Calculated properties

We ran PBEsol on Ga2AlPSb2 (Imm2) and found that its formation energy is -0.18 eV/atom. When TiNbSb (I4/mmm) is calculated with HSE06, the lowest optical phonon at the zone centre (negative if imaginary) is 95.63 cm⁻¹. When BiCrO3 (R-3c) is calculated with SCAN+rVV10 (remark: not the ground state), the net magnetic moment is 0.60 μB/atom. Experiment gives BiCrO3 (C2/c) a saturation moment per atom of 0.01 μB (in a saturating field, approximate weak net moment of antiferromagnet, below 120 K). When Mg2AgZn2Hg (C2/m) (+0.75% biaxial strain in the (001) plane) is calculated with BEEF-vdW (remark: doubtful), the energy relative to the unstrained cell is 0.769 meV/atom. When K3RbBeAs2 (R3m) (on the lattice of K3RbBeP2) is calculated with LDA+SOC, the theoretical band gap is 0.84 eV. When Pb2FeWO6 (Fm-3m) is calculated with v2-sregTM, the net magnetic moment is 0.40 μB/atom. When V5WN6 (P-62m) is calculated with SCAN+rVV10, the density of states within about 0.4 eV of the Fermi level is 0.228 states/eV per atom. We ran DD-RSH-CAM on Na2BeGeSe3S (P1) (-1.5% biaxial strain in the (001) plane) and found that its theoretical band gap is 3.82 eV. When NbMo2Si6 (C222) is calculated with HSE06, the formation energy is -0.54 eV/atom. When Ca2AlBiO6 (R3) is calculated with HSE06, the theoretical band gap is 3.47 eV. We ran HSE06+D3(BJ) on 4H-SnS2 (+3.38% shear strain between [1-100] and [0001]) and found that its theoretical smallest direct gap is 2.405 eV. As measured, unstrained SnS2 (P-3m1) has a smallest direct gap of 2.88 eV (optical measurement). When CdB2PbO6 (R-3) (+2.4% biaxial strain in the (10-10) plane, other dimensions held) is calculated with M06-SX, the theoretical smallest direct gap is 3.599 eV. We ran PET-OMat-S (machine-learned potential) on KGeBi (R3m) and found that its bulk modulus is 21 GPa. When YCuSnSe2S (Cc) (+2.4% biaxial strain in the (100) plane) is calculated with evGW@r2SCAN, the theoretical band gap is 1.91 eV. We ran HSE06 on W2MoSnC4 (P3m1) (remark: without LO-TO splitting) and found that its highest zone-center phonon frequency is 753 cm-1. We ran SevenNet-0 (machine-learned potential) on 2H-BaNiO3 (P63/mmc) (-3% uniaxial strain along [0001]) and found that its lowest optical phonon at the zone centre (negative if imaginary) is 50.20 cm⁻¹. When Cd2GeSiN4 (I-4) (on the lattice of Zn2GeSiN4) is calculated with PBEsol, the theoretical band gap is 1.94 eV. We ran r2SCAN on TiVMoRu (F-43m) and found that its density of states within about 0.2 eV of the Fermi level is 0.730 states/eV per atom, its mean Fermi velocity is 4.372 10⁵ m/s, its Drude plasma energy (mean over directions) is 6.045 eV and its resistivity times mean free path, ρλ (mean over directions) is 7.102 10⁻¹⁶ Ω m². When CaAgCuSi2 (I-4m2) is calculated with HISS, the density of states within about 0.2 eV of the Fermi level is 0.239 states/eV per atom, the shear modulus (Hill average) is 50.48 GPa, the Young's modulus (Hill average) is 126.8 GPa, the elastic constant C11 is 149.4 GPa, the elastic constant C12 is 36.74 GPa and the elastic constant C13 is 61.40 GPa. We ran PET-OMat-S (machine-learned potential) on Sc2SbBi (P63/mmc) (at 1 GPa) and found that its volume is 26.4 Å³/atom. When Mg3CdO4 (P-6m2) is calculated with AM05, the mean electron effective mass is 0.28 m_e. When Au2NiAg3In2 (C222) is calculated with WC (remark: doubtful: it includes the strain energy of another functional's geometry), the energy of mixing from AuAg2In and AuNi2In in the I-4m2 structure is 32.67 meV/atom. We ran HSE12 on SnCaF4 (P4/mmm) and found that its theoretical smallest direct gap is 5.416 eV. We ran HSE06 on WRh2Cu (I4/mmm) and found that its theoretical band gap is 0.00 eV. When In2Al2N3P (Pmm2) (on the lattice of Ga2Al2N3P) is calculated with HSE06, the theoretical smallest direct gap is 0.954 eV. When Na2Ga2OSe3 (C2) (+1% uniaxial strain along [010]) is calculated with r2SCAN, the lattice constant a is 10.36 Å, the lattice constant b is 6.449 Å, the lattice constant c is 6.161 Å, the density is 4.074 g/cm³, the mean distance to the nearest neighbour is 2.202 Å and the shortest distance from Se to its first shell of neighbours is 2.396 Å. We ran r2SCAN on YbNi2Si2 (I4/mmm) and found that its density is 7.851 g/cm³, its mean distance to the nearest neighbour is 2.430 Å and its longest distance from Yb to its first shell of neighbours is 3.089 Å. When CeSH (P63/mmc) is calculated with PBEsol, the volume is 15.9 Å³/atom. When Sc3RuAl3Sn2 (P-62m) is calculated with MACE-MPA-0 (machine-learned potential) (remark: without LO-TO splitting), the highest zone-center phonon frequency is 336 cm-1. When Si3C (P-4m2) (+1.6% biaxial strain in the (001) plane, other dimensions held) is calculated with PBEsol (remark: doubtful), the resistivity from phonons at 300 K (in the basal plane) is 45.73 μΩ cm, the resistivity from phonons at 300 K (along c) is 82.53 μΩ cm, the electron-phonon coupling constant λ is 0.149 and the electrons' mean free path at 300 K is 14.84 nm. When Al2B2As3P (Pm) is calculated with HSE06, the density is 3.993 g/cm³, the mean distance to the nearest neighbour is 2.155 Å, the lattice constant a is 5.893 Å, the lattice constant b is 3.576 Å, the lattice constant c is 6.540 Å and the β of the conventional cell is 90.15 °. We ran WC on K2AlF6 (P-3m1) and found that its density of states within about 0.2 eV of the Fermi level is 1.417 states/eV per atom, its shear modulus (Hill average) is 13.90 GPa, its Young's modulus (Hill average) is 36.45 GPa, its elastic constant C11 is 62.07 GPa, its elastic constant C12 is 24.99 GPa and its elastic constant C13 is 22.73 GPa.